Formula & Space group & Case & Method & Remark & Static dielectric constant & experiment \\
\hline
YInGe2O7 & C2, No. 5 & - & r²SCAN & - & 10.4 & - \\
NaLaRuH6 & F-43m, No. 216 & +4.5% shear strain between [001] and [110] & r²SCAN & - & 11.9 & - \\
CdZnGeS4 & I-4, No. 82 & - & r²SCAN & - & 9.0 & - \\
Sr2HfSnO6 & C2/m & on the lattice of Sr2TiSnO6 & r²SCAN & - & 16.7 & - \\
Mg2Zn2STe3 & Pmm2, No. 25 & +1% uniaxial strain along [100] & r²SCAN & - & 9.3 & - \\
Cd4ZnS4Se & R3m, No. 160 & - & GGA-PBEsol & doubtful & 10.1 & - \\
LiAgCdSiSe3Te & P1, No. 1 & - & GGA-PBEsol & doubtful & 10.6 & - \\
La2Ti2O7 & C2/m, No. 12 & - & GGA-PBEsol & - & 12.9 & La2Ti2O7 (P21): static permittivity = 50 (ceramic) \\
CaMgHfZrN4 & P2/m, No. 10 & - & GGA-PBEsol & doubtful & 67.6 & - \\
AuBiO2 & C2/m, No. 12 & - & r²SCAN & - & 25.1 & - \\
Cs2SrGe2Se2S2 & C2/m, No. 12 & on the lattice of Cs2SrSn2Se2S2 & r²SCAN & doubtful & 12.9 & - \\
Ba4Sn2SeS7 & P1 & - & r²SCAN & - & 13.1 & - \\
Ba2Ga2TaNbO10 & P-1, No. 2 & +2.4% biaxial strain in the (001) plane, other dimensions held & GGA-PBEsol & - & 32.2 & - \\
Ca2SnF8 & C2/m, No. 12 & - & GGA-PBEsol & - & 8.0 & - \\
SrTiSi2O7 & Cmcm, No. 63 & - & r2SCAN+D3(BJ)-ATM & - & 9.4 & - \\
Cs2Ag2ZrS3Se & P1 & - & r²SCAN & - & 8.5 & - \\
TaNO & C2/m, No. 12 & -1.5% uniaxial strain along [001] & GGA-PBEsol & - & 37.3 & - \\
Ca2Y2AgAuSe2Te4 & Amm2, No. 38 & - & GGA-PBEsol & doubtful & 22.3 & - \\
Ti2Pt2GeSi & P-4m2, No. 115 & - & GGA-PBEsol & doubtful & 23.5 & - \\
KBrCl2 & P6_3/mmc, No. 194 & on the lattice of RbBrCl2 & GGA-PBEsol & - & 7.0 & - \\
Mg2AgAlS4 & I-42m, No. 121 & - & r2SCAN+D3(BJ) & - & 6.8 & - \\
CsPbBr3 & Cmcm, No. 63 & - & r²SCAN & - & 19.0 & CsPbBr3 (Pnma): static permittivity = 20.5 (MHz dielectric measurement) \\
TaSbO5 & P4/n, No. 85 & - & r²SCAN & - & 19.1 & - \\
LiTiRhPb & F-43m, No. 216 & at 10 GPa & r²SCAN & - & 30.7 & - \\